DFT results

reidite (zirconium orthosilicate) in I4_1/a, No. 88 by HSE06 => volume 9.8 Å³ per atom [experimental value: volume = 10.09 Å³/atom (diffraction)]
Zr24IrO47 in P1, No. 1 by r2SCAN => volume 12.0 Å³ per atom
SrZnSi in P6_3/mmc, No. 194 by r2SCAN => volume 23.9 Å³ per atom
LiAl2V3O8 in R-3m, No. 166 by r2SCAN => volume 9.7 Å³ per atom
Mo25As19 in Cm, No. 8 by r2SCAN => volume 17.1 Å³ per atom
La5Al4Br4 in I4/mcm, No. 140 by r2SCAN+rVV10 => volume 26.6 Å³ per atom [experimental value: volume = 26.61 Å³/atom (diffraction)]
BaSr3HfTiO8 in Amm2, No. 38 by r2SCAN => volume 14.8 Å³ per atom
Ca2YAgHg2O6 in P21/m by r2SCAN+rVV10 => volume 16.2 Å³ per atom
Ta2PbB2 in Pmmn by r2SCAN => volume 15.5 Å³ per atom
Mg8Hg3Al2Se12S2 in P-4m2 by r2SCAN+rVV10 => volume 25.8 Å³ per atom
TaWTcC2N in Amm2 by r2SCAN => volume 10.3 Å³ per atom
In2AlAs3 in C222_1, No. 20 by r2SCAN+rVV10 => volume 26.1 Å³ per atom
TiGeBi in P4/nmm by r2SCAN => volume 20.1 Å³ per atom
ZnNiMn3O8 in R-3m, No. 166 by r2SCAN+U => volume 10.9 Å³ per atom
CsIr3O6 in Cmcm by r2SCAN => volume 17.5 Å³ per atom
W2Si in P4/nmm, No. 129 by r2SCAN => volume 14.7 Å³ per atom